First-principles data

In experiments on Al2SiO5 (P-1), the band gap is 9.4 eV (kyanite, 300 K, normal-incidence specular reflectance). DFT-PBEsol predicts that kyanite (Al$_2$SiO$_5$) has a theoretical band-gap energy of 5.55 eV.
DFT-PBE predicts that La2NP (R-3m) (-3% biaxial strain in the (0001) plane) has a theoretical band-gap energy of 0.00 eV.
PBE0 gives BiLi$_2$SbO$_6$ (R3) a theoretical band-gap energy of 3.04 eV.
DFT-PBEsol gives Ag2Al2SeS3 (C2) (+3% biaxial strain in the (001) plane, other dimensions held) a theoretical band-gap energy of 1.42 eV.
DFT-PBEsol gives Ti$_3$WSi$_4$ (Pmm2) (-0.5% (010) biaxial strain) a theoretical band-gap energy of 0.00 eV.
In the lab, SnO (P4/nmm) shows a band gap of 0.7 eV (indirect, approximate). DFT-PBEsol predicts that SnO (tin(II) oxide) (Pmn2$_1$) has a theoretical band-gap energy of 1.23 eV.
DFT (LDA) gives HfTiGeSi3 (C2) (+3% shear strain between [001] and [010]) a theoretical band-gap energy of 0.00 eV.
GW (G0W0@PBE) predicts that cubic potassium metaniobate (-1.6% [111] uniaxial strain) has a theoretical band-gap energy of 2.38 eV.
DFT (LDA) gives Ta$_3$Hf$_4$ (Imm2) a theoretical band-gap energy of 0.00 eV.
GW (G0W0@PBE) gives Al3PAs2 (P3m1) a theoretical band-gap energy of 1.98 eV.
DFT-HSE06 predicts that InScN2 (P3m1) has a theoretical band-gap energy of 2.36 eV.
In the lab, unstrained BeO (wurtzite, P63mc) shows a band gap of 10.6 eV. GW (G0W0@PBE) gives wurtzite BeO (P63mc) (+2.4% biaxial strain in the (0001) plane) a theoretical band-gap energy of 9.61 eV.